According to GGA-PBEsol, Na2CdOTe (P4/mmm) has a volume of 19 Å³/atom.

According to PET-OMat-S (machine-learned potential), MgIrZn (Imma) has a volume of 16 Å³/atom.

Experiment gives unstrained PtS (P42/mmc) a volume of 18.36 Å³/atom (diffraction). At the HISS+SOC level, PtS (P4_2/m) (+1.5% (001) biaxial strain) shows a volume of 17 Å³/atom.

According to HSEsol, BAl3N2As2 (Cm) has a volume of 14 Å³/atom.

At the r²SCAN level, Mo3Al2Si4 (C2) shows a volume of 14 Å³/atom.

According to WC, Sc2TiGaC (P4/mmm) has a volume of 16 Å³/atom.

At the SevenNet-0 (machine-learned potential) level, SrSc2Te4 (P2/m) shows a volume of 34 Å³/atom.

According to HSE, SrHfO3 (R-3) has a volume of 15 Å³/atom.

At the r²SCAN level, AlYZn4 (P6/mmm) shows a volume of 17 Å³/atom.

At the BEEF-vdW level, LiSbS2 (Pnma) shows a volume of 23 Å³/atom.

According to rSCAN, hR24-WB3 (R-3m) has a volume of 9 Å³/atom.

At the r²SCAN level, Ag3VTe4 (P-43m) shows a volume of 33 Å³/atom.

According to HISS, Ba4Sr6PdPt (C2/m) has a volume of 52 Å³/atom.

At the PET-OMAD-S+D3(BJ) (machine-learned potential) level, YAlTe3 (P2_1/m) shows a volume of 32 Å³/atom.

At the revPBE0 level, Cs2Ga2BiAsO (Cm) shows a volume of 31 Å³/atom.

In experiments on LiCa4B3N6 (Im-3m), the volume is 12.86 Å³/atom (diffraction). According to DFT-LDA, LiCa4B3N6 (Im-3m) has a volume of 12 Å³/atom.

According to GGA-PBEsol, CuAgSn2N2O2 (Pm) has a volume of 17 Å³/atom.

At the GGA-PBEsol level, TaNb3PN3 (Cm) shows a volume of 12 Å³/atom.

According to vdW-DF3-opt2, Hf2ZrRh (P4/mmm) has a volume of 19 Å³/atom.

At the SevenNet-0 (machine-learned potential) level, Ga2Al2Sb3P7 (Imm2) shows a volume of 24 Å³/atom.

According to PET-MAD-S 1.6 (machine-learned potential), Hf2WN3 (Immm) has a volume of 11 Å³/atom.

According to PET-MAD-S 1.6 (machine-learned potential), BSi2P (I-42d) has a volume of 15 Å³/atom.

According to r²SCAN, Sc3In2Al2N7 (R-3m) (-1% (0001) biaxial strain) has a volume of 11 Å³/atom.

In experiments on BiSBr (Pnma), the volume is 26.00 Å³/atom (diffraction). At the r2SCAN+rVV10 level, BiSBr (P6_3mc) shows a volume of 30 Å³/atom.

At the HSE level, CaAg2In (Fm-3m) shows a volume of 22 Å³/atom.

At the PBE0 level, LaYO3 (P-6m2) shows a volume of 20 Å³/atom.

According to HSE, La2AgAuIn2Ga4 (C2) (+1.6% (001) biaxial strain) has a volume of 23 Å³/atom.

Experimentally, Sc2O3 (Ia-3) has a volume of 11.92 Å³/atom (diffraction). At the GGA-PBEsol level, Sc2O3 (R-3) shows a volume of 12 Å³/atom.

At the HSE level, Ag2In (Fd-3m) shows a volume of 20 Å³/atom.

At the GGA-PBEsol level, Ga3In2Bi5 (I-4m2) (+1.6% biaxial strain in the (100) plane) shows a volume of 35 Å³/atom.

According to r²SCAN, Hf2W3Pt (R-3m) has a volume of 18 Å³/atom.

According to AM05, SrPtAs (I4_1md) has a volume of 23 Å³/atom.